DFT results

With MACE-MPA-0 (machine-learned potential), we obtain for MgV5O12 (space group C2) (+2% uniaxial strain along [100], other dimensions held) a strain energy per atom of 1.209 meV per atom and a uniaxial stress (tension positive) of 1.355 GPa.
Calculations on PtTe2 (platinum ditelluride) (space group P6_3mc, No. 186) with SevenNet-l3i5 (machine-learned potential) (remark: doubtful: it includes the strain energy of another functional's geometry) yield a formation enthalpy of -0.40 eV per atom. In experiments on PtTe2 (P-3m1), the formation enthalpy is -14 kcal/mol, or -0.202 eV/atom (298 K).
Calculations on the Nb-W-Ru-Ni compound NbWRu2Ni2 (space group Imm2, No. 44) with SevenNet-0 (machine-learned potential) yield a formation enthalpy of -0.13 eV per atom.
Calculations on the nickel lead fluoride NiPbF6 (space group R-3, No. 148) with DFT (r2SCAN) yield a volume of 13.3 A^3/atom. In the lab, it shows a volume of 13.71 Å³/atom (diffraction).
Calculations on the beryllium mercury zinc telluride Be2HgZn2Te5 (space group I-4m2, No. 119) with TASK (remark: doubtful) yield a me* of 0.21 m_e.
With GFN1-xTB (tight binding), we obtain for hexagonal-diamond germanium (space group P6_3/mmc, No. 194) (+4.5% [0001]/[1-100] shear strain) a calculated energy gap of 0.00 eV.
With TM, we obtain for the titanium carbide Ti5C4 (space group I4/m, No. 87) a calculated energy gap of 0.00 eV.
Calculations on the Ca-Mg-Au compound CaMg2Au2 (space group I4/mmm, No. 139) with vdW-DF-C09 yield a lowest Γ-point phonon frequency excluding acoustic modes (imaginary reported as negative) of 71.66 1/cm.
Calculations on ScTaO4 (space group Cmmm) (+1% uniaxial strain along [010]) with rSCAN yield a volume of 12.0 A^3/atom.
With PBEsol+SOC, we obtain for full-Heusler FeCo2Ga (at 1.5 GPa) a net magnetic moment μ of 1.25 μB/atom. When FeCo2Ga (Fm-3m) at ambient pressure is measured, the saturation moment per atom is 1.26 μB.
Calculations on the Ta-W-V compound TaW4V4 (space group I4/mmm, No. 139) with DFT (r2SCAN) yield an elastic modulus C33 of 369.8 GPa, an elastic modulus C44 of 42.58 GPa, a Poisson's ratio (Voigt–Reuss–Hill average) of 0.394, a polycrystalline longitudinal elastic wave velocity vl of 4.822 km/s, an aggregate shear-wave velocity VS of 2.021 km/s and a ΘD (elastic) of 276.5 K.
Calculations on NpCuAsO (space group P4/nmm, No. 129) with hybrid DFT (HSE06) yield a net magnetic moment μ of 0.80 μB/atom.
With DFT-PBEsol, we obtain for Ga2TeS (space group P4/mmm, No. 123) (remark: without LO-TO splitting) a top zone-centre optical mode of 192 1/cm.
Calculations on CdPb4Se3Te2 (space group Cm, No. 8) with DFT (r2SCAN) yield a ρ of 7.885 g/cm3, an average nearest-neighbor distance of 3.032 Å, a lattice parameter along the a axis of 14.59 Å, a lattice constant b of 4.398 Å, a c-axis lattice parameter of 10.79 Å and a conventional unit-cell parameter β of 119.3 deg.
With MACE-MPA-0 (machine-learned potential), we obtain for the Cr-Ni compound CrNi4 (space group I4/m, No. 87) (remark: without LO-TO splitting) a top zone-centre optical mode of 247 1/cm.
Calculations on the lanthanum aluminum silicide La2AlSi (space group Amm2, No. 38) ((010) in-plane biaxial strain of -4.5%, no out-of-plane cell relaxation) with DFT-PBEsol yield a mean density of states in a window of roughly ±0.2 eV centred on EF of 0.675 states/eV per atom, a strain energy per atom of 49.58 meV per atom and a mean in-plane normal stress in the tension-positive convention of -7.358 GPa.
With DFT (r2SCAN), we obtain for the Mn-Pt-In compound MnPt6In (space group P4/mmm, No. 123) (+5.4% [110]/[001] shear strain) an average nearest-neighbor distance of 2.733 Å, a minimum first-shell distance around Pt of 2.713 Å and a d_max from Pt to its first coordination shell of 2.925 Å.
Calculations on GeBi6Te10 (space group R-3m, No. 166) with r2SCAN+D3(BJ) yield a directionally averaged hole effective mass (harmonic mean) of 0.169 m_e.
Calculations on PdNiIn2Bi (space group P3m1) (+2.25% biaxial strain in the (10-10) plane) with DFT (r2SCAN) yield a calculated energy gap of 0.00 eV.
Calculations on the lithium hafnium nitride LiHf2N3 (space group P-3m1, No. 164) with PET-OMAD-S+D3(BJ) (machine-learned potential) yield a lowest Γ-point phonon frequency excluding acoustic modes (imaginary reported as negative) of 75.81 1/cm.
Calculations on Ti3Mo2C2N3 (space group R3m) (at 4 GPa) with DFT-PBEsol yield a volume of 9.6 A^3/atom.
With PET-MAD-S 1.6 (machine-learned potential), we obtain for the Hf-Zr-Ti-Ga compound HfZr3Ti3Ga (space group P3m1, No. 156) a lowest Γ-point phonon frequency excluding acoustic modes (imaginary reported as negative) of 41.24 1/cm.
Calculations on the Pd-Ni-Bi compound Pd6NiBi (space group P4/mmm, No. 123) (under uniaxial strain of +2% in the [001] direction) with LDA (VWN) yield a mean density of states in a window of roughly ±0.2 eV centred on EF of 1.500 states/eV per atom, a spin polarization near the Fermi level of -39.37 % and a maximum spin magnetic moment on a single atom of 0.671 μ_B.
With DFT-PBEsol, we obtain for the Ru-Au compound RuAu7 (space group Fm-3m, No. 225) a volume of 16.5 A^3/atom.